- hexagonal potassium bismuthide (P6_3/mmc, #194): GGA-PBEsol (remark: without LO-TO splitting) highest-frequency Γ mode without LO–TO splitting 125 cm-1
- Fe4Pt4Ni (I4/mmm, #139): SevenNet-0 (machine-learned potential) (remark: without LO-TO splitting) highest-frequency Γ mode without LO–TO splitting 207 cm-1
- In3Ga3Sb5As (Pm): PET-MAD-S 1.6 (machine-learned potential) (remark: without LO-TO splitting) highest-frequency Γ mode without LO–TO splitting 234 cm-1
- KAuC2N2 (R-3m, #166): GGA-PBEsol (remark: without LO-TO splitting) highest-frequency Γ mode without LO–TO splitting 2198 cm-1 [experimental value: KAuC2N2 (R-3): highest zone-centre phonon = 2176 cm⁻¹ (single crystal, 295 K, Raman)]
- In3HfRh8 (P3m1, #156): PET-MAD-S 1.6 (machine-learned potential) (remark: without LO-TO splitting) highest-frequency Γ mode without LO–TO splitting 307 cm-1
- In4N2AsSb (Pmm2, #25): HSE (remark: without LO-TO splitting) highest-frequency Γ mode without LO–TO splitting 445 cm-1
- ordered PbGe0.5Si0.5 (R3m, #160): PET-MAD-S 1.6 (machine-learned potential) (remark: without LO-TO splitting) highest-frequency Γ mode without LO–TO splitting 357 cm-1
- MoPd7 (P-6m2, #187): GGA-PBEsol (remark: without LO-TO splitting) highest-frequency Γ mode without LO–TO splitting 232 cm-1